Calculated properties

## ZrAg<sub>2</sub>In (P4mm, #99)
MS1 results
E<sub>f</sub>: -0.2 eV atom⁻¹

## TeO<sub>3</sub> (tellurium trioxide) (Pnna, #52)
GGA-PBEsol results
remark: without LO-TO splitting
highest-frequency Γ mode without LO–TO splitting: 799 cm-1

## SrOBr (C2/m, #12)
r2SCAN+D3(BJ) results
computed bandgap energy: 3.5 eV

## Mn (R-3m), -2% biaxial strain in the (0001) plane
HSE results
density of states N(E) averaged over approximately E<sub>F</sub> ± 0.2 eV: 0.856 states/eV per atom
average Fermi velocity: 3.747 10⁵ m/s
energy relative to the unstrained structure: 19.87 meV per atom
average in-plane stress (tensile positive): -16.07 GPa

## SiC (silicon carbide) (Imm2, #44), at 2 GPa
r²SCAN results
lowest ω<sub>opt</sub>(Γ) (< 0 if imaginary): 324.1 cm-1

## GeTiO4 (Cc), -2% biaxial strain in the (100) plane
r²SCAN results
remark: doubtful
lattice parameter b: 9.292 Å
lattice parameter c: 8.956 Å

## α′-CoFe, +2.4% biaxial strain in the (110) plane, other dimensions held
rev-vdW-DF2 results
density of states N(E) averaged over approximately E<sub>F</sub> ± 0.2 eV: 0.857 states/eV per atom
average Fermi velocity: 3.468 10⁵ m/s
degree of spin polarisation around E<sub>F</sub>: -62.65 %
largest atomic spin magnetic moment: 2.763 Bohr magnetons
energy relative to the unstrained structure: 18.41 meV per atom
average in-plane stress (tensile positive): 10.36 GPa
lab value: unstrained CoFe (Pm-3m): ordered moment = 2.9 μB (for Fe)

## TaMoW2 (Fm-3m)
HSE results
remark: doubtful
density of states N(E) averaged over approximately E<sub>F</sub> ± 0.2 eV: 0.292 states/eV per atom

## MnIrCu2 (I4/mmm)
r²SCAN results
lowest ω<sub>opt</sub>(Γ) (< 0 if imaginary): 151.3 cm-1

## Sr2PtH4 (I4/mmm), +1% biaxial strain in the (001) plane
SevenNet-l3i5 (machine-learned potential) results
energy relative to the unstrained structure: 0.798 meV per atom
average in-plane stress (tensile positive): 0.838 GPa

## Pb<sub>5</sub>S<sub>4</sub>Se (R3m, #160)
HSE results
E<sub>f</sub>: -0.5 eV atom⁻¹

## Hf<sub>3</sub>TiTa<sub>4</sub>Ge<sub>4</sub> (I4mm, #107)
r2SCAN+SOC results
cell volume per atom: 18 Å³/atom

## β-molybdenum disilicide
HSE results
computed smallest direct gap: 1.117 eV

## Ge4SSeTe2 (R3m, No. 160), pressure: 1.5 GPa
DFT-LDA results
computed bandgap energy: 0.3 eV

## ErCoSi (P4/nmm)
r2SCAN+SOC results
magnetic moment: 1.1 μ_B/atom

## Ta<sub>10</sub>NbV (C2/m, #12)
r²SCAN results
remark: without LO-TO splitting
highest-frequency Γ mode without LO–TO splitting: 206 cm-1

## Ti<sub>3</sub>Pt<sub>3</sub>PbSi<sub>2</sub> (Imm2, #44)
LAK results
remark: doubtful: it includes the strain energy of another functional's geometry
E<sub>f</sub>: -0.8 eV atom⁻¹

## BaCd<sub>5</sub> (P6/mmm, #191)
PET-OMat-S (machine-learned potential) results
stiffness matrix element C44: 15.73 GPa
ν<sub>VRH</sub>: 0.357
aggregate compressional wave velocity V<sub>P</sub>: 2.596 km/s
S-wave velocity of the polycrystalline material: 1.224 km/s
elastic Debye temperature θ<sub>D</sub>: 136.2 K

## CaTiPt<sub>2</sub>Ga (I-4m2, #119)
r2SCAN+SOC results
density of states N(E) averaged over approximately E<sub>F</sub> ± 0.2 eV: 0.805 states/eV per atom

## rock-salt TiN (Fm-3m), -1.2% biaxial strain in the (111) plane
GFN1-xTB (tight binding) results
cell volume per atom: 9 Å³/atom
lab value: unstrained TiN (Fm-3m): volume = 9.49 Å³/atom (diffraction)

## RbCu<sub>2</sub>VS<sub>4</sub> (Ama2, #40), +6.75% shear strain between [100] and [010]
r²SCAN results
remark: without LO-TO splitting
highest-frequency Γ mode without LO–TO splitting: 484 cm-1

## CaZn<sub>2</sub>GaAl (Imm2, #44)
GGA-PBEsol results
cell volume per atom: 18 Å³/atom

## Ti<sub>4</sub>W<sub>5</sub> (P-3m1, #164)
PET-OMat-S (machine-learned potential) results
lowest ω<sub>opt</sub>(Γ) (< 0 if imaginary): 68.09 cm-1

## WRu<sub>2</sub>Ni (P4/mmm, #123)
AM05 results
density of states N(E) averaged over approximately E<sub>F</sub> ± 0.2 eV: 0.595 states/eV per atom
average Fermi velocity: 4.575 10⁵ m/s

## Cu3Au-type VPt<sub>3</sub>, +2% uniaxial strain along [111]
r2SCAN+SOC results
remark: doubtful
magnetic moment: 0.3 μ_B/atom
lab value: unstrained VPt3 (Cu3Au type, Pm-3m): saturation moment per atom = 0.0253 μB (atomically ordered)

## Sr2AsBr (R-3m), +3.6% biaxial strain in the (0001) plane
PBE0 results
computed bandgap energy: 2.7 eV

## 2H delafossite copper aluminum oxide, -1.2% biaxial strain in the (11-20) plane
LDA (VWN) results
computed smallest direct gap: 2.502 eV

## K<sub>4</sub>TeSe (P4/mmm, #123)
PET-OMAD-S (machine-learned potential) results
G<sub>Hill</sub>: 8.00 GPa
E<sub>VRH</sub>: 20.41 GPa
stiffness matrix element C11: 24.37 GPa
stiffness matrix element C12: 10.78 GPa
stiffness matrix element C13: 9.77 GPa
stiffness matrix element C33: 26.95 GPa

## Ag<sub>5</sub>Ge (Amm2, #38)
AM05 results
density of states N(E) averaged over approximately E<sub>F</sub> ± 0.4 eV: 0.323 states/eV per atom

## Ta<sub>2</sub>Cu<sub>2</sub>In (I4/mmm, #139)
r²SCAN results
computed bandgap energy: 0.0 eV

## ZrVBi (I4/mmm)
SevenNet-l3i5 (machine-learned potential) results
remark: without LO-TO splitting
highest-frequency Γ mode without LO–TO splitting: 165 cm-1

## 2H-VSe2 (P63/mmc)
BEEF-vdW results
magnetic moment: 0.3 μ_B/atom